Calculated properties

Zn2Al3Sb3Te2 (Cmc21) by r2SCAN+rVV10 -> atomic volume 28.8 Å³ per atom
MgNi10Pt17Ag8 (P-3m1) by r2SCAN -> atomic volume 14.6 Å³ per atom
Ba2ScGaSe5 (Cmc21) by r2SCAN -> atomic volume 28.6 Å³ per atom
Au4InSb4P8F47 (P1) by HSE06+D3 -> atomic volume 16.8 Å³ per atom
Na2AuAs (Cmcm) by r2SCAN+rVV10 -> atomic volume 22.0 Å³ per atom
Cu2CdO4 (P2/c) by r2SCAN -> atomic volume 12.3 Å³ per atom
Cs3RbPtTe (Pmn21) by r2SCAN+rVV10 -> atomic volume 42.7 Å³ per atom
CsGdZnSe3 (Cmcm) by r2SCAN+rVV10 -> atomic volume 30.1 Å³ per atom; vs observed: volume = 30.14 Å³/atom (153 K, diffraction)
AgZrS2 (R-3m) by r2SCAN -> atomic volume 19.5 Å³ per atom
Tl13Sb5O2 (P-1) by r2SCAN -> atomic volume 30.7 Å³ per atom
Mn2Al2Ge (P4/nmm) by r2SCAN -> atomic volume 14.7 Å³ per atom
Cu4Te2SeCl (I-42m) by r2SCAN+rVV10 -> atomic volume 21.8 Å³ per atom
ZnGa2SnP4 (I-42m) by HSE06 -> atomic volume 21.6 Å³ per atom
Hg4Cd30Te (P3) by r2SCAN+rVV10 -> atomic volume 22.7 Å³ per atom
B7AsO12 (P31) by r2SCAN -> atomic volume 10.1 Å³ per atom
Sm2Ni2Si2Br (P-4m2) by r2SCAN -> atomic volume 21.2 Å³ per atom